r²SCAN predicts that hexagonal CdSrSi (#194) has a theoretical bandgap energy of 0.0 eV. HSE06 predicts that SrBiO2Cl (Cmmm) has a theoretical bandgap energy of 3.9 eV. As measured, SrBiO2Cl (Cmcm) has a band gap of 3.5 eV (powder). HSE06 gives BaW2O7 (P-6m2) a theoretical bandgap energy of 6.0 eV. GW (G0W0@r2SCAN) gives InAlSb2 (I-42d) (start: r²SCAN) a theoretical bandgap energy of 1.4 eV. DD-RSH-CAM with spin-orbit coupling predicts that CaZn2P2 (P-3m1) has a theoretical bandgap energy of 1.6 eV. HSE06 predicts that hexagonal BiRbS₂ (#194) has a theoretical bandgap energy of 1.8 eV. Experiment gives BiRbS2 (R-3m) a band gap of 1.36 eV (300 K, thermal gap). r2SCAN+rVV10 gives CsSr2Cl5 (P4/mmm) a theoretical bandgap energy of 5.2 eV. HSE06 gives rhombohedral KF₃ (#166) a theoretical bandgap energy of 4.3 eV.